DFT results

## ordered Cd0.5Hg0.5S in P3m1
SevenNet-0 (machine-learned potential) results
shear modulus (Hill average): 12.30 GPa
Young's modulus (Hill average): 34.08 GPa
elastic constant C11: 67.02 GPa
elastic constant C12: 44.72 GPa
elastic constant C13: 35.96 GPa
elastic constant C33: 78.41 GPa

## NbN in Fm-3m
DFT-PBEsol results
remark: doubtful
mean Fermi velocity: 8.458 10⁵ m/s

## ScCa2BiO6 in P4/mmm
MACE-MPA-0 (machine-learned potential) results
lowest optical phonon at the zone centre (negative if imaginary): -146.7 cm⁻¹

## ordered Sn0.5Ge0.5Se, two-dimensional crystal, +1.5% equibiaxial in-plane strain
r²SCAN+rVV10 results
electron affinity: 3.9 eV

## LaAlO3 in Imma
DFT-PBEsol results
lattice constant a: 5.339 Å
lattice constant b: 7.539 Å
lattice constant c: 5.362 Å
density: 6.583 g/cm³
mean distance to the nearest neighbour: 2.010 Å
shortest distance from La to its first shell of neighbours: 2.451 Å
experiment: LaAlO3 (perovskite, R-3c): density 6.532 g/cm³ (from unit-cell volume)

## InAlN2 in P3m1, -1.5% uniaxial strain along [0001]
DFT-PBEsol results
mean transverse strain: 0.429 %

## half-Heusler TaFeSb
DFT-PBEsol results
lowest optical phonon at the zone centre (negative if imaginary): 184.7 cm⁻¹

## bismuth selenide chloride in Pnma, under 3 GPa
DFT-PBE results
remark: doubtful: the cell's symmetry or starting geometry may have kept it from a lower structure
static dielectric constant: 22

## VTi3Si4 in Pmmm, (001) plane strained biaxially by -0.5%
DFT-PBE results
density of states within about 0.2 eV of the Fermi level: 0.620 states/eV per atom

## Ge2SbGaS5 in P3m1
rev-vdW-DF2 results
volume: 21 Å³/atom

## NiAl7 in C2/m, (001) plane strained biaxially by -2.25%
MACE-MPA-0 (machine-learned potential) results
energy relative to the unstrained cell: 5.731 meV/atom
mean in-plane stress, positive in tension: -2.748 GPa

## NiIrCu in I4mm, at 3 GPa
DFT (r2SCAN) results
volume: 12 Å³/atom

## In2AlP2Sb in Imm2, [001] axis strained by +2%, remaining dimensions unchanged
DFT-PBEsol results
computed smallest direct gap: 0.160 eV

## MoRh3 in Pm-3m, in the NbRh3 lattice
MACE-MPA-0 (machine-learned potential) results
longitudinal speed of sound in a polycrystal: 6.134 km/s
transverse speed of sound in a polycrystal: 3.571 km/s
elastic Debye temperature: 478.7 K

## sodium metaphosphate in R3m
rev-vdW-DF2 results
density: 2.337 g/cm³
mean distance to the nearest neighbour: 1.659 Å
lattice constant a: 5.564 Å
lattice constant c: 8.107 Å
experiment: NaPO3 (amorphous): density 2.48 g/cm³

## L12 MnPt3 in Pm-3m
revPBE results
volume: 15 Å³/atom
experiment: volume 14.80 Å³/atom (diffraction)